When the (001) surface of Ag in Fm-3m (12.2 Å film) is calculated with rVV10 (remark: doubtful: it includes the strain energy of another functional's geometry), the γ_surf is 1.04 J/m2. As measured, Ag (Fm-3m) has a mean surface energy of 1.14 J/m² (crystal-vapor).

When Na2ZnS2 in Ibam, No. 72 is calculated with PBEsol, the formation energy is -0.99 eV atom⁻¹.

We ran LDA on neutral Vac_{As} in Ga3PAsSb in P3m1, No. 156 (24-atom cell) and found that its D(E) averaged from about 0.4 eV below to about 0.4 eV above EF is 0.223 states/eV per atom.

We ran PBE on a (010)-oriented surface of Pb3Se2Te in P21/m, No. 11 (8.8 Å film) (remark: doubtful: it includes the strain energy of another functional's geometry) and found that its γ_surf is 0.31 J/m2.

We ran HSE06@PBE on a (110)-oriented surface of vacancy-ordered double perovskite cesium chlorostannate in Fm-3m, No. 225 (7.3 Å film) and found that its electron affinity is 3.85 eV.

We ran PET-OMat-S (machine-learned potential) on Ta3NbC3 in R3m, No. 160 and found that its formation energy is -0.58 eV atom⁻¹.

When the (100) surface of Pt2Si in I4/mmm (9.8 Å film) is calculated with PBE, the workfunction is 5.18 eV. In the lab, Pt2Si (I4/mmm) shows a work function of 5.17 eV (photoemission in ultrahigh vacuum).

When Ta substituting for Ti in FeB-type TiSi in Pnma (6.25% Ta) is calculated with PBEsol, the D(E) averaged from about 0.4 eV below to about 0.4 eV above EF is 0.413 states/eV per atom.

When neutral Vac_{Zn} in CdZnSSe in R3m, No. 160 (28-atom cell, from the pure elements) is calculated with revPBE (remark: doubtful: it includes the strain energy of another functional's geometry), the defect formation enthalpy ΔHf is 3.39 eV.

We ran optB88-vdW on Sb_{Sn} in SrSnP in P4/nmm, No. 129 (25% Sb) (remark: doubtful) and found that its D(E) averaged from about 0.4 eV below to about 0.4 eV above EF is 0.286 states/eV per atom.

We ran HSE06 on a sheet of GeCrTe3 and found that its maximum local spin moment is 3.372 μ_B.

We ran PBE+D3(BJ) on As_{S} in PtSTe in P3m1, No. 156 (1 in 9) and found that its cell length a is 3.843 angstrom, its lattice parameter c is 4.748 angstrom, its average distance from the impurity site to the 3 nearest atoms is 2.548 angstrom and its volume change per atom is 0.748 %.

We ran revPBE+D3(BJ) on the (11-20) surface of Al5As4Sb in R3m (4.1 Å film) and found that its calculated minimum direct energy gap is 1.957 eV.

When neutral H_{i} in GaAl2N3 in Immm, No. 71 (30-atom cell, from the pure elements) is calculated with revPBE (remark: doubtful: it includes the strain energy of another functional's geometry), the defect formation enthalpy ΔHf is 3.72 eV.

We ran HSE06@PBE on a (001)-oriented surface of rutile-type zinc(II) fluoride (6.3 Å film) and found that its electron affinity is 4.09 eV.

When K2PtSi2 in P-3m1, No. 164 is calculated with SCAN (remark: doubtful: it includes the strain energy of another functional's geometry), the formation energy is -0.06 eV atom⁻¹.

When a (100)-oriented surface of PtNiSi2 in Pmn21, No. 31 (5.2 Å film) is calculated with r²SCAN, the D(E) averaged from about 0.2 eV below to about 0.2 eV above EF is 0.421 states/eV per atom.

We ran HSE06@PBE on Ag_{Na} in rock-salt sodium fluoride in Fm-3m, No. 225 (1 in 16) and found that its calculated width of the largest electronic gap close to EF is 5.266 eV and its calculated energy of the lowest unoccupied state relative to the highest occupied state is 5.266 eV. Measurements on undoped NaF (Fm-3m) find a band gap of 11.5 eV.

When Hg4Te3S in P-43m is calculated with PET-OMat-S (machine-learned potential), the formation energy is -0.14 eV atom⁻¹.

When the (10-10) surface of Co2NiSi6 in P-3m1 (13.2 Å film) is calculated with r²SCAN, the D(E) averaged from about 0.2 eV below to about 0.2 eV above EF is 0.351 states/eV per atom.

We ran PBE+rVV10L on Co2TiSnO6 in R3, No. 146 and found that its net magnetization is 0.60 μ_B/atom.

We ran PBE on a sheet of BiSbIBr5 and found that its formation energy is -0.77 eV atom⁻¹.

When a (110)-oriented surface of ScAg2Al in Fm-3m, No. 225 (6.9 Å film) is calculated with MACE-MPA-0 (machine-learned potential), the γ_surf is 1.11 J/m2.

We ran r²SCAN on a (010)-oriented surface of AlBP2 in Cm, No. 8 (5.0 Å film) and found that its workfunction is 5.06 eV.